Computed values

Formula & Space group & System & Functional & Remark & Result & experiment \\
\hline
BaHfSe$_{3}$ & P6$_{3}$/mmc & - & DFT (r2SCAN) & - & ΔH$_{f}$ -1.88 eV/atom & - \\
MoSe$_{2}$ & P$\bar{6}$m2 & 1 GPa & mTASK & doubtful & m$_{e}$* 0.82 m_e & MoSe2 (1H monolayer, P63/mmc): electron mass = 0.8 m_e (monolayer, temperature dependence of Shubnikov-de Haas oscillation amplitude) \\
In$_{5}$GaN$_{2}$As$_{4}$ & Cm & (010) in-plane biaxial strain of -3% & DFT (r2SCAN) & - & atomic volume 22.1 Å³ per atom & - \\
TaGeBi & P4/nmm & - & PET-OMat-S (machine-learned potential) & - & atomic volume 20.8 Å³ per atom & - \\
CrCoPt6 & P4mm & -1% biaxial strain in the (001) plane & DFT (PBEsol) & - & magnetic moment per atom 0.00 μB per atom & - \\
Ga$_{4}$SbP$_{3}$ & P6$_{3}$mc & - & DFT (r2SCAN) & - & calculated smallest valence-to-conduction band gap at the same k-point 0.862 eV & - \\
InAl3N3As & P3m1 & - & DFT (r2SCAN) & - & ρ 4.547 g/cm^3; ⟨d$_{NN}$⟩ 1.996 Å; lattice constant a 3.396 Å; unit cell dimension c 11.44 Å; ⟨d⟩ from the N site to its 4 NNs 2.038 Å & - \\
CaAlSbS & R3m & - & DFT (PBEsol) & - & ΔH$_{f}$ -0.97 eV/atom & - \\